Computed values

alpha-AgGaO2 (R-3m), at 5 GPa | HSE06 | calculated lowest direct band-gap energy E_dir 3.620 eV; vs measured: AgGaO2 (β, Pna21) at ambient pressure: band gap 2.1 eV
LiAuO₂ (No. 63) | HSE06 | calculated lowest direct band-gap energy E_dir 3.022 eV
InGa2P2As (I-4m2) | PBEsol+D3 | calculated lowest direct band-gap energy E_dir 0.705 eV
La₃YO₆ (No. 156) | DD-PBE0 | calculated lowest direct band-gap energy E_dir 6.083 eV
RaCd₂Sb₂ (No. 164), at 2 GPa | HISS+SOC | calculated lowest direct band-gap energy E_dir 0.636 eV
CuInS₂ (No. 115), on the lattice of CuInSe2 | HSE06 | calculated lowest direct band-gap energy E_dir 0.808 eV; vs measured: unstrained CuInS2 (tetragonal, I-42d): band gap 1.5 eV (direct)
NaTaN₂ (No. 166), at 5 GPa | HSE06@PBE | calculated lowest direct band-gap energy E_dir 3.186 eV
Na2CdOTe (P4/mmm) | HSE06 | calculated lowest direct band-gap energy E_dir 0.479 eV | median photon energy of the optical transitions 4.871 eV
ZnO (No. 216), -1.2% uniaxial strain along [001] | PBEsol0 | calculated lowest direct band-gap energy E_dir 3.043 eV | strain energy per atom 0.311 meV/atom | σ (uniaxial, tension positive) -0.706 GPa; vs measured: unstrained ZnO (zinc blende, F-43m): band gap 3.27 eV
alpha-SeO₂, -3% biaxial strain in the (001) plane, other dimensions held | HISS | calculated lowest direct band-gap energy E_dir 6.021 eV
R-Nb₂O₅ (No. 12), +3.6% shear strain between [010] and [001] | B1WC | calculated lowest direct band-gap energy E_dir 4.294 eV; vs measured: unstrained Nb2O5 (orthorhombic, Pbam): band gap 3.5 eV
ordered GaP₀.₈As₀.₂ (No. 44) | HSEsol | calculated lowest direct band-gap energy E_dir 2.167 eV; vs measured: GaP0.8As0.2 (alloy, F-43m): smallest direct gap 2.44 eV (polycrystal, 1e+17 carriers per cm³, 300 K, electroreflectance)
Zn₃Pb₃Se₅Te (No. 156), on the lattice of Zn3Hg3Se5Te | r2SCAN | calculated lowest direct band-gap energy E_dir 1.080 eV
ordered Sc₀.₄In₀.₂Al₀.₄N (No. 166) | WC | calculated lowest direct band-gap energy E_dir 1.629 eV
NaBa2AgBr6 (R3), at 0.5 GPa | AM05 | calculated lowest direct band-gap energy E_dir 3.059 eV
LiTiRhPb (No. 216) | DD-RSH-CAM | calculated lowest direct band-gap energy E_dir 1.814 eV
GaBP₂ (No. 115) | WC | calculated lowest direct band-gap energy E_dir 0.620 eV
Ag₂ZnSiO₄ (No. 82) | r²SCAN+D3(BJ) | calculated lowest direct band-gap energy E_dir 1.216 eV
ordered Hg₀.₂₅Zn₀.₇₅S (No. 156) | DD-RSH-CAM | calculated lowest direct band-gap energy E_dir 2.403 eV
BiGaF6 (R-3), -0.5% biaxial strain in the (11-20) plane | PBE0+SOC | calculated lowest direct band-gap energy E_dir 6.702 eV
HfNb2WO10 (P4mm) | PBEsol+U | calculated lowest direct band-gap energy E_dir 1.850 eV
CdYAsSe (R3m) | LMBJ | calculated lowest direct band-gap energy E_dir 2.500 eV
epsilon-InSe (No. 187) | r²SCAN+D4 | calculated lowest direct band-gap energy E_dir 0.821 eV; vs measured: band gap 1.31 eV (4 K, near-band-edge photoluminescence peak)
MgGa2GeN4 (I-42m), -1.5% uniaxial strain along [001], other dimensions held | HSE06 | calculated lowest direct band-gap energy E_dir 3.525 eV | strain energy per atom 1.995 meV/atom | σ (uniaxial, tension positive) -3.710 GPa